Computed values

Crystal; Space group; Case; Functional; Remark; Result; experiment
CrCuO₆Si₂; C222; -; PBE+U; -; "a-axis lattice constant 5.404 Å; b 10.29 Å; lattice parameter c 5.266 Å"; -
ScNi6AsP3; P-6m2; -; MACE-MPA-0 (machine-learned potential); -; volume per atom 12.4 Å3/atom; -
Ag₂AsSbSr₂; P6̄m2; -; GGA-PBE; -; formation energy per atom -0.76 eV/atom; -
CuNa₂NbO₄; P6̄m2; pressure: 3 GPa; GGA-PBE; -; volume per atom 13.1 Å3/atom; -
pyrite-type PtBi2; Pa-3; -; GGA-PBE; -; "near-Fermi-level density of states (DOS, window half-width ≈ 0.4 eV) 0.406 states/eV per atom; relative energy E_rel (reference: P31m structure) -11.09 meV/atom"; -
Se₅Te₄; P1; biaxially strained by +0.75% in the (100) plane; mBJ; -; computed direct gap Eg,dir 0.247 eV; -
PbSe₂Ta; P6̄m2; +4.5% shear deformation between [0001] and [11̄00]; DFT-LDA; -; "near-Fermi-level density of states (DOS, window half-width ≈ 0.2 eV) 0.441 states/eV per atom; ⟨vF⟩ 4.834 10⁵ m/s"; -
AlLi₃SrTe₄; P4̄3m; biaxially strained by +2% in the (001) plane; HSEsol; -; computed bandgap energy 2.00 eV; -
BCaF₁₀P; P6̄2m; -; PBE0@PBE; -; computed direct gap Eg,dir 10.57 eV; -
Ni₂Pd; P6₃/mmc; -; GGA-PBE; -; formation energy per atom 0.16 eV/atom; -
InBN2; R3m; -; GGA-PBE; -; lowest Γ-point phonon frequency excluding acoustic modes (imaginary reported as negative) 105.3 cm^-1; -
A15 trivanadium silicide; -; biaxially strained by +1% in the (001) plane; GGA-PBEsol; doubtful: the average over energy may be far from the value at the Fermi level itself, and can even change the other way; near-Fermi-level density of states (DOS, window half-width ≈ 0.2 eV) 1.438 states/eV per atom; -
B2 RhY; -; -; DFT-LDA; -; volume per atom 18.9 Å3/atom; volume 19.77 Å³/atom (diffraction)
wurtzite beryllium monoxide; -; -; GGA-PBE; -; static dielectric constant ε0 7.3; static permittivity 7
As₂NiSn; R3m; -1% [112̄0] uniaxial strain; PET-OMAD-S (machine-learned potential); -; volume per atom 22.3 Å3/atom; -
Lu₅NiPb₃; P6₃/mcm; -; GGA-PBE; -; volume per atom 25.5 Å3/atom; -